Computed values

SnHgSe2 (R3m) by r²SCAN+rVV10 (remark: doubtful) → harmonic average of the effective mass of holes over crystal directions 0.686 m₀
Ti2V3C4 (C2/m), at 4 GPa by HISS → density of electronic states g(E) within roughly 0.2 eV on either side of the Fermi level 0.279 states/eV per atom
Rb2AsOF5 (I4mm), -1% biaxial strain parallel to (110) by DFT (PBEsol) → min. optical phonon freq. at Γ (imag. as negative) 49.33 1/cm, one-third of the trace of the high-frequency dielectric tensor 2.140, mean long-wavelength refractive index 1.463
Al3InAsSb3 (Cm) by HSE06 hybrid DFT → heat of formation -0.33 eV atom⁻¹
CuAg2O (C2/m) by DFT (PBEsol) → heat of formation -0.10 eV atom⁻¹
In4AlSb5 (Imm2) by r2SCAN meta-GGA → average electron effective mass 0.03 m₀
Ti4ZrC4 (I4/m) by r2SCAN meta-GGA (remark: without LO-TO splitting) → maximum zone-center phonon frequency (no LO-TO splitting) 642 1/cm
fluorite-type LuH2 (Fm-3m), shear strain of +3% between the [001] and [110] directions by PET-OMat-S (machine-learned potential) (remark: without LO-TO splitting) → maximum zone-center phonon frequency (no LO-TO splitting) 1196 1/cm [measured: unstrained LuH2 (Fm-3m): highest zone-centre phonon 1200 cm⁻¹ (powder, Raman spectroscopy)]